| compound | symmetry | case | theory | remark | calculated E_gap [eV] | experiment |
|---|---|---|---|---|---|---|
| GaAl2P3 | I-4m2, No. 119 | uniaxial ε_[001] = +2.4%, ε⊥ = 0 | SOGGA11-X | doubtful: the pseudopotential, basis or grid may have caused an error | 4.08 | - |
| tetragonal zircon BiVO4 | I41/amd | - | r2SCAN | - | 2.84 | - |
| indium gallium zinc oxide (InGaZnO4) | R3m, No. 160 | - | LC-ωPBE | - | 8.47 | InGaZnO4 (R-3m): band gap = 3.27 eV (powder, optical gap) |
| Zr5GeTa2C2 | I4/mmm, No. 139 | - | HSE06 | - | 0.00 | - |
| elemental fluorine (F) | C2/m, No. 12 | - | DD-r2SCANH | - | 11.96 | - |
| In3Al2As3Sb2 | R3m, No. 160 | (10-10) in-plane biaxial strain of +3%, no out-of-plane cell relaxation | HSE12s+SOC | - | 0.00 | - |
| Rb2NaScCl6 | Fm-3m, No. 225 | fixed Rb2NaAlCl6 cell | TASK | - | 5.16 | - |
| CsKRb2Na4Te4 | I4mm, No. 107 | - | GW (G₀W₀@PBEsol) | - | 3.27 | - |
| CsKCd2Cl4Br2 | I4/mmm, No. 139 | - | HSE06 | - | 2.61 | - |
| TaAu2Al | P6_3/mmc, No. 194 | fixed ZrAu2Al cell | HSE06 | - | 0.00 | - |
| BeZn4S4Te | R3m | - | evGW0@r2SCAN | - | 1.76 | - |
| In2GaP3 | P3m1, No. 156 | -2.25% biaxial strain parallel to (0001) | QSGW | - | 1.81 | - |
| mercury difluoride (HgF2) | Pnma, No. 62 | - | DD-r2SCANH | - | 4.19 | - |
| Ta3W2Mo | Cmmm, No. 65 | - | HISS | - | 0.00 | - |
| Tl2HSeBr | P2_1/m, No. 11 | - | HSE06 | - | 2.25 | - |
| NaBaCaAgBr6 | R3, No. 146 | - | DSH | - | 6.23 | - |